Task: estimate the vdW-DF2 result for Ni2SiO4 (Fd-3m).
Answer: elastic modulus C33 289 GPa, elastic modulus C44 84.2 GPa and elastic modulus C66 84.2 GPa
In the lab, it shows a C44 of 106 GPa (spinel, single crystal, 298 K).

Task: estimate the AM05 result for cubic Th-Rh compound ThRh3 (Pm-3m).
Answer: magnetic moment 0.00 Bohr magnetons per atom

Q: What does LDA give for NaBH4 (P42/nmc)?
A: The lattice parameter along the a axis is 4.161 Å and the lattice parameter c is 5.665 Å.
Experimentally, it has a = 4.332 Å (low-temperature tetragonal, below 190 K, X-ray diffraction).

Task: estimate the rev-vdW-DF2 result for orthorhombic NaBaP3O9 (P212121).
Answer: formation energy -2.52 eV atom⁻¹

Q: What does r2SCAN+rVV10 give for TbMnO3 (Pnma)?
A: The lattice parameter along the a axis is 5.807 Å, the unit-cell parameter b is 7.359 Å and the lattice parameter c is 5.252 Å.
As measured, it has a = 5.293, b = 5.838, c = 7.402 Å (orthorhombic perovskite, Pbnm setting, on the paper's own axes).

Task: estimate the rev-vdW-DF2 result for cubic Ti-Co-Sn compound TiCoSn (F-43m).
Answer: lattice parameter along the a axis 5.911 Å
As measured, it has a = 6.009 Å (diffraction).

Task: estimate the vdW-DF2 result for rock-salt RbCl (Fm-3m).
Answer: isotropic shear modulus 8.58 GPa, isotropic modulus of elasticity E 22.1 GPa, ν_iso 0.288, elastic modulus C11 42.8 GPa, elastic modulus C12 4.6 GPa and elastic modulus C13 4.6 GPa
Experiment gives it a shear modulus of 7.61 GPa (rock salt, 298 K, Hill average from single-crystal stiffnesses, ultrasonic pulse), a Young's modulus of 19 GPa (polycrystal, 298 K), a Poisson's ratio of 0.295 (rock salt, 298 K, Hill average of single-crystal elastic constants, ultrasonic pulse), a C11 of 35.6 GPa (rocksalt) and a C12 of 6.15 GPa (NaCl structure, single crystal, 298 K, adiabatic, ultrasonic).

Q: What does HSE06 give for inverse spinel MgFe2O4 (Imma)?
A: The lattice parameter along the a axis is 5.913 Å, the unit-cell parameter b is 5.917 Å and the lattice parameter c is 8.349 Å.

Task: estimate the r2SCAN0 result for rhombohedral barium chromium oxide Ba3Cr2O8 (R-3m).
Answer: formation energy -2.58 eV atom⁻¹

Task: estimate the revPBE+D3 result for rock-salt GdN.
Answer: m_spin(Gd) 6.86 μB
Experiment gives GdN (Fm-3m) an ordered moment of 7 μB (film, 79.4 nm, for Gd, SQUID saturation magnetisation).

Task: estimate the B3LYP result for rhombohedral Sb (R-3m) (remark: it relaxed far from the starting structure).
Answer: lattice parameter along the a axis 4.190 Å and lattice parameter c 29.729 Å
Experiment gives it a = 4.307, c = 11.273 Å (trigonal).

Q: What does PBEsol give for hexagonal barium vanadium oxide BaV6O11 (P63/mmc)?
A: The atomic volume is 10.2 A^3/atom.

Task: estimate the BEEF-vdW result for skutterudite RhSb3.
Answer: lattice parameter along the a axis 9.449 Å
In the lab, it shows a = 9.23 Å (CoAs3 type).

Task: estimate the r2SCAN+rVV10 with independent particles and HSE06's gap, at 589 nm result for 1T-ZrS2 (P-3m1) (r2SCAN+rVV10 optimized structure).
Answer: real part of the refractive index 3.30 and refractive index anisotropy (Δn) 0.537
Measurements on ZrS2 (P-3m1) find a refractive index of 3.14 (in the basal plane).

Task: estimate the LC-ωPBE result for orthorhombic potassium palladium selenide K2PdSe10 (Pbam) (r2SCAN+rVV10 optimized structure).
Answer: calculated electronic band gap 6.29 eV

Task: estimate the r2SCAN+rVV10, corrected for spin-orbit coupling result for Pb5Ge3O11 (P3).
Answer: calculated minimum direct energy gap 2.57 eV
Experiment gives it a band gap of 3.2 eV (single crystal, approximate).

Task: estimate the PBE0 result for tetragonal Li2EuGeS4 (I-42m).
Answer: calculated electronic band gap 2.93 eV
In experiments on it, the band gap is 2.54 eV (tetragonal).

Q: What does LDA give for CrP4 (C2/c)?
A: The formation energy is -0.40 eV atom⁻¹.

Task: estimate the PBE+D3 result for tetragonal mercury fluoride HgF (I4/mmm).
Answer: atomic volume 19.2 A^3/atom
Experiment gives it a volume of 18.25 Å³/atom (diffraction).

Q: What does r2SCAN0 give for Si2ON2 (Cmc21)?
A: The formation energy is -1.90 eV atom⁻¹.
Measurements on it find a formation enthalpy of -925 kJ/mol (sinoite, 298.15 K).

Task: estimate the AM05 result for monoclinic thallium mercury selenide Tl2Hg3Se4 (C2/c).
Answer: atomic volume 28.8 A^3/atom
In the lab, it shows a volume of 27.26 Å³/atom (293 K, diffraction).

Q: What does r²SCAN give for Pb2VO2(SeO3)2Cl (P21)?
A: The unit-cell parameter b is 5.299 Å, the lattice parameter c is 10.770 Å and the lattice parameter β is 112.07 deg.
When it is measured, a = 8.333, b = 5.317, c = 10.71 Å (single crystal, 293 K, single-crystal X-ray diffraction, on the paper's own axes).

Q: What does r2SCAN+D3 give for CsCl-type TlBr (Pm-3m)?
A: The high-frequency dielectric constant is 5.59.
When it is measured, the electronic permittivity is 5.34 (cubic).

Task: estimate the optB88-vdW result for Heusler Ni2TiGa (Fm-3m).
Answer: m_spin(Ni) 0.00 μB and m_spin(Ti) 0.00 μB

Q: What does MS2 give for corundum-type Ti2O3 (R-3c)?
A: The m_spin(Ti) is 0.00 μB.

Q: What does r2SCANh give for cubic CsPbCl3?
A: The calculated electronic band gap is 2.94 eV.

Task: estimate the HSEsol result for α-P4S3 (Pnma).
Answer: atomic volume 25.6 A^3/atom
As measured, it has a volume of 24.29 Å³/atom (diffraction).

Q: What does LDA give for B20 CoSi (P213)?
A: The elastic modulus C33 is 427 GPa, the elastic modulus C44 is 136 GPa and the elastic modulus C66 is 136 GPa.
In the lab, it shows a C44 of 115.9 GPa (single crystal, 300 K).

Task: estimate the PBE+U result for orthorhombic perovskite NaMnF3.
Answer: atomic volume 13.4 A^3/atom
As measured, NaMnF3 (Pnma) has a volume of 12.76 Å³/atom (diffraction).

Task: estimate the r²SCAN result for rock-salt LiCl (Fm-3m).
Answer: ω_max(Γ) with LO-TO splitting 401 cm⁻¹ and zone-center LO phonon frequency 401 cm⁻¹
In the lab, LiCl (Fm-3m) shows a zone-centre LO phonon of 398 cm⁻¹ (NaCl type, infrared reflectivity oscillator fit).

Task: estimate the PBEsol result for Sr2Co2O5 (Ima2).
Answer: atomic volume 12.6 A^3/atom
Measurements on it find a volume of 13.36 Å³/atom (diffraction).

Task: estimate the PBEsol result for EuF3 (Pnma).
Answer: formation energy -3.68 eV atom⁻¹
As measured, it has a formation enthalpy of -1620 kJ/mol (orthorhombic).